Computed values

As measured, YCo4Ga (alloy, P6/mmm) has a saturation moment per atom of 0.7167 μB (4 K, magnetisation to 9 T). DFT-PBE predicts that orthorhombic YCo<sub>4</sub>Ga (Cmmm) has a magnetic moment of 0.00 μB per atom.
G₀W₀@r2SCAN (with r2SCAN's spin-orbit coupling added) gives cubic Ba<sub>2</sub>MgPoO<sub>6</sub> (Fm-3m) a calculated E<sub>g</sub>^dir (G0W0+SOC) of 2.57 eV and a calculated G0W0+SOC direct–fundamental gap difference of 0.00 eV.
r2SCAN+U predicts that monoclinic FeZrBr<sub>6</sub> (C2/c) (remark: the magnetic order is undecided) has a magnetic moment of 0.00 μB per atom.
DFT-r2SCAN predicts that Cs2ZnPdCl6 (Fm-3m) has a mass per unit volume of 4.20 g/cm³, an energy above the convex hull of competing phases of 77 meV per atom and a cohesion energy of 2.99 eV atom⁻¹.
PBEsol+U+V gives cubic CsFeO<sub>2</sub> (element: Fe) an average U value from linear response theory of 6.83 eV, a mean linear-response V (metal–ligand) of 1.96 eV and a d character of the VBM (PBEsol+U+V) of 10 %.
DFT-HSE06 predicts that hexagonal BaMg<sub>4</sub>SiAs<sub>2</sub> (P6<sub>3</sub>/mmc) has a calculated smallest direct gap of 1.56 eV.
a study of an altermagnet's splitting in HSE06 (with r2SCAN+U's k-mesh correction) gives orthorhombic CoFeO(PO<sub>4</sub>) (Pnma) (remark: from a coarse k-mesh) a HSE06-calculated average altermagnetic (AM) splitting of opposite-spin bands of 0.013 eV.
DFT-r2SCAN predicts that hexagonal RbNbS<sub>2</sub> (P6<sub>3</sub>/mmc) has an atomic volume of 21.1 Å³/atom.
DFT-r2SCAN predicts that monoclinic Tl<sub>2</sub>HfS<sub>3</sub> (C2/m) has an atomic volume of 26.6 Å³/atom.
DFT-r2SCAN predicts that Li4PdN2 (Immm) has an atomic volume of 12.9 Å³/atom.
DFT-r2SCAN predicts that orthorhombic Ti<sub>7</sub>Ru<sub>2</sub>B<sub>2</sub> (Cmmm) has an energy above the convex hull of competing phases of 33 meV per atom.
DFT-r2SCAN gives tetragonal EuIr<sub>3</sub>P (I4/mmm) a modulus of rigidity (G) of 85 GPa and a Young's modulus of elasticity of 223 GPa.
r2SCANh gives PbRaSe₂ (R3̄m) an atomic volume of 34.5 Å³/atom.
DFT-PBE gives WOs (P-6m2) a formation enthalpy of 0.10 eV atom⁻¹.
r2SCAN+U gives Li2CoTiO4 (P2/c) an atomic volume of 9.1 Å³/atom.
r2SCAN+U predicts that K2MnF4 (I4/mmm) has a magnetic moment of 0.00 μB per atom.
DFT-r2SCAN predicts that cubic BaIrP (P2<sub>1</sub>3) has an atomic volume of 22.9 Å³/atom.
DFT-r2SCAN gives ThCo2Sn2 (P4/nmm) a mass per unit volume of 9.79 g/cm³, an energy above the convex hull of competing phases of 89 meV per atom, a cohesion energy of 4.64 eV atom⁻¹ and a density of states at the Fermi level of 0.57 per eV per atom.
PBEsol+DMFT at 600 K with no U on the anions predicts that CoSn(BO3)2 (R-3) (double counting: following, kelvin: 600) has a magnetic-ion character at the poorer band edge in DMFT, set to 0 if gapless or if a wide band determines the gap of 3 %.
r2SCAN+U gives Rb2Co2O5 (R-3m) a formation enthalpy of -1.19 eV atom⁻¹.
r2SCANh gives Sr2TaO3N (P42/m) a calculated band gap of 2.02 eV.
DFT-r2SCAN predicts that orthorhombic Ba<sub>3</sub>In<sub>2</sub>S<sub>5</sub>Cl<sub>2</sub> (Amm2) has a mass per unit volume of 4.17 g/cm³, an energy above the convex hull of competing phases of 34 meV per atom and a cohesion energy of 4.25 eV atom⁻¹.
DFT-r2SCAN predicts that stannite-type Cu<sub>2</sub>MnGeTe<sub>4</sub> has an atomic volume of 27.9 Å³/atom.
PBEsol with the coupling to phonons gives K8Pb (R-3) an electronic specific heat coefficient γ of 15.45 mJ/(mol K²).